DFT results

Crystal; Space group; System; Functional; Remark; Result; experimental value
copper gold fluoride (CuAuF7); Imma; -; DFT-PBE; -; average volume per atom 16.3 Å³/atom; -
tetragonal KN3; I4/mcm; -; r2SCAN+rVV10; -; average volume per atom 15.8 Å³/atom; volume = 16.62 Å³/atom (diffraction)
iron cobalt aluminum arsenide (Fe2Co4AlAs); P4/mmm; transition: Curie; PBE linear response, Monte Carlo; -; T_C (linear response) 1089 K; -
FrCs2AgAt4; I-42m; -; r2SCAN+rVV10; -; average volume per atom 48.3 Å³/atom; -
Gd2NCl2; P-3m1; -; r2SCAN+rVV10; -; formation enthalpy -2.25 eV per atom; -
In2SbAs; P-4m2; -; DFT (r2SCAN); -; formation enthalpy -0.29 eV per atom; -
EuFe2P2; I4/mmm; -; the free ion's multiplets; -; μ_eff (free f ion, 300 K) 7.9 μ_B; -
La2SeS2; P-3m1; -; DFT (r2SCAN); -; "theoretical density 4.95 g cm⁻³; energy relative to competing phases 18 meV atom⁻¹; cohesive energy of the solid 5.71 eV per atom"; -
copper nickel sulfide (CuNiS6); P2/m; -; r2SCAN+rVV10; the magnetic order is undecided; magnetization M 0.00 μB/atom; -
TlCrO2; R-3m; -; r2SCAN+U; -; "maximum local magnetic moment 2.48 μ_B; μ_0M 0.65 T; magnitude of the spin polarization at the Fermi level 70 %; lowest energy among non-FM spin configurations, referenced to FM 6 meV per magnetic atom"; -
gadolinium tantalum carbide (GdTa4C5); R-3m; compare: mixture; RPBE against the same mixture; -; E_RPBE(compound) − E_RPBE(competing-phase mixture) -2 meV atom⁻¹; -
LiCoBO3; Cc; double counting: following, kelvin: 600; PBEsol+DMFT at 600 K; -; "magnetic-ion share of the DMFT DOS at the gap edge where that share is smaller (0 if gapless or if a wide band sets the gap) 87 %; mean persistent Co moment (DMFT) 2.9 μ_B"; -